N4Ti2Zr [R-3m]
functional: r²SCAN
volume per atom: 12 Å³ per atom

LiNa5Sb2 [P-6m2]
functional: DD-RSH-CAM with spin-orbit coupling
calculated smallest vertical gap relative to the band gap E_g, both from DD-RSH-CAM: 0.00 eV

Bi2HgNa2Tl3 [Cmmm]
functional: r²SCAN
volume per atom: 28 Å³ per atom

CoFeIr2 [Pmma]
functional: r²SCAN
magnetic moment per atom: 0.0 μ_B/atom

Cr3Ge3HfTi2 [Pnma]
functional: r²SCAN
ρ: 7.60 g/cm3
formation energy with respect to competing phases: 26 meV atom⁻¹
E_coh: 4.66 eV per atom
Fermi-level density of states: 0.47 per eV per atom

C4N3Na [P-1]
functional: r²SCAN
volume per atom: 15 Å³ per atom

Cl2Mn2O [Fddd]
functional: r2SCAN+U+rVV10
max. atomic moment: 4.07 μB
volume magnetization μ_0M: 0.00 T
energy of the lowest non-ferromagnetic order relative to the ferromagnetic state: -69 meV per magnetic atom

CrO8V3 [Cm]
functional: r2SCAN+U
ρ: 4.67 g/cm3
formation energy with respect to competing phases: 22 meV atom⁻¹

CsKBa2F6 [P21/m]
functional: r²SCAN
ρ: 4.61 g/cm3
formation energy with respect to competing phases: 69 meV atom⁻¹
E_coh: 4.69 eV per atom

Cl4F2MoV [C2/m]
functional: r2SCAN+U
ρ: 3.14 g/cm3

Al2Cr3S8Sc [R-3m]
functional: r²SCAN
magnetic moment per atom: 0.8 μ_B/atom

MgV11H8 [P4/mmm]
functional: PBE
magnetic moment per atom: 0.0 μ_B/atom

Ba3S8V2 [R-3m]
functional: PBE
ρ: 3.18 g/cm3
E_coh: 4.36 eV per atom

Ca3Cu2F2O4 [I4/mmm], double counting: following, kelvin: 600
functional: PBEsol+DMFT at 600 K
spectral weight on magnetic ions normalised to the total at the poorer edge of the DMFT energy gap, assigned 0 if there is no gap or a broad band sets it: 0.0 %

K3Ti3I14 [P-1]
functional: r2SCAN+rVV10
ρ: 4.28 g/cm3
formation energy with respect to competing phases: 52 meV atom⁻¹
E_coh: 2.96 eV per atom

KS3Ta [Pna2_1]
functional: r2SCAN+rVV10
ρ: 4.23 g/cm3
formation energy with respect to competing phases: 2 meV atom⁻¹
E_coh: 4.99 eV per atom

Fe2Si2Ti [Pbcm]
functional: r²SCAN
calculated E_g: 0.0 eV

melilite-type Ca2Ge2O7Zn
functional: r²SCAN
volume per atom: 14 Å³ per atom
measured: volume 13.66 Å³/atom (diffraction)

LuNi4Sn [F-43m], double counting: fixed, kelvin: 600
functional: PBEsol+DMFT at 600 K with a fixed double counting, paramagnetic
DMFT bandgap E_g in the PM phase: 0.0 eV
ratio of the DMFT effective mass to the band mass: 1.4
γ per formula unit (DMFT): 14.0 mJ/(mol K²)
max. long-lived local moment m_z (DMFT, PM phase): 0.1 μB
largest unscreened (instantaneous) local moment along one axis within DMFT: 1.01 μB

AsPd3Si2Ti3 [P-62m]
functional: r²SCAN
magnetic moment per atom: 0.0 μ_B/atom

Ba2P4Si [I-42d]
functional: r2SCAN+rVV10
ρ: 3.93 g/cm3
formation energy with respect to competing phases: -24 meV atom⁻¹
E_coh: 4.32 eV per atom

LaNb3O6 [Cm], gap: HSE06, wavelength: 589, thickness: 500
functional: an independent-particle absorption spectrum (r2SCAN, shifted to HSE06's gap)
calculated absorption onset offset E_onset − E_g: 0.19 eV
optical constant n at 589 nm: 3.20
birefringence at 589 nm: 1.187

LiMnN4Sr2 [P2_1]
functional: r²SCAN
calculated lowest direct bandgap: 1.17 eV

Cs2SnF6 [P-3m1]
functional: r²SCAN
magnetic moment per atom: 0.0 μ_B/atom